erbium sulfide ErS2 in P4/nmm, No. 129 / HSE06 / magnetization M 1.0 Bohr magnetons per atom
Cd2CrP2O9 in Cc / r²SCAN / magnetization M 0.1 Bohr magnetons per atom
Sr2Mn2O5 in Pbam, spins ferromagnetic / WC / magnetization M 0.9 Bohr magnetons per atom
Fe-Ni compound Fe7Ni in C2/m, No. 12, +0.8% uniaxial strain along [100] / PBE / magnetization M 2.2 Bohr magnetons per atom
iron silicide Fe3Si in Fm-3m, No. 225 / RPBE / magnetization M 1.3 Bohr magnetons per atom [experiment: saturation moment per atom = 1.2 μB (saturation magnetization)]
Ti-Co-Cu compound Ti2CoCu in P4/mmm, No. 123, +4.5% shear strain between [100] and [001] / BLYP (remark: doubtful) / magnetization M 0.0 Bohr magnetons per atom
MnSi12C2 in Imma, No. 74 / PBE / magnetization M 0.0 Bohr magnetons per atom
hafnium zirconium vanadium selenide Hf2ZrVSe8 in P-3m1, No. 164 / r²SCAN+rVV10 / magnetization M 0.1 Bohr magnetons per atom
Co-Pd compound CoPd in P-6m2, No. 187, -0.75% uniaxial strain along [0001] / r²SCAN / magnetization M 1.2 Bohr magnetons per atom [experiment: unstrained CoPd (Fm-3m): saturation moment per atom = 1.16 μB (extrapolated to 0 K and infinite field, magnetic induction)]
Sr4VO6 in R-3c / PBE+U / magnetization M 0.0 Bohr magnetons per atom
TiV2RuO6 in R3 / LDA / magnetization M 0.4 Bohr magnetons per atom
magnesium manganese oxide MgMn8O13 in R-3, No. 148 / PBE+U / magnetization M 1.5 Bohr magnetons per atom
tungsten vanadium sulfide WVS4 in P-6m2, No. 187, +1.5% shear strain between [0001] and [11-20] / PBE+D3(BJ) / magnetization M 0.1 Bohr magnetons per atom
Sn4VS9Se in P3m1, No. 156, -2.4% biaxial strain in the (0001) plane / PBEsol / magnetization M 0.1 Bohr magnetons per atom
Ba5Ti4CrO15 in Cmmm / PBE+U / magnetization M 0.1 Bohr magnetons per atom
scacchite (MnCl2) / PBE+U (remark: not the ground state) / magnetization M 1.7 Bohr magnetons per atom
vanadium tin selenide VSnSe4 in P2/m, No. 10, -3% uniaxial strain along [010] / r²SCAN / magnetization M 0.0 Bohr magnetons per atom
iron cobalt gallium carbide Fe3Co3Ga2C in P4mm, No. 99, -0.5% biaxial strain in the (001) plane / PBEsol / magnetization M 0.8 Bohr magnetons per atom
FeSbO4 in F222, No. 22, +2.4% biaxial strain in the (100) plane / PBE+U / magnetization M 0.0 Bohr magnetons per atom
Fe-Co-Ni compound Fe5Co3Ni2 in Cmmm, No. 65 / revPBE / magnetization M 2.0 Bohr magnetons per atom
Fe-Co-Pt compound Fe2CoPt in Amm2, No. 38, +3% uniaxial strain along [001] / LDA / magnetization M 1.9 Bohr magnetons per atom
titanium iron oxide TiFeO3 in R3c, No. 161, on the lattice of ScFeO3 / PBEsol (remark: doubtful) / magnetization M 0.8 Bohr magnetons per atom
platinum tantalum vanadium sulfide PtTaVS6, sheet / WC / magnetization M 0.2 Bohr magnetons per atom
YCo3 in R-3m, -2.4% biaxial strain in the (0001) plane / r²SCAN / magnetization M 1.0 Bohr magnetons per atom [experiment: YCo3 (R-3m): net moment = 0.45 μB/atom (by vibrating-sample magnetometry, on a powder)]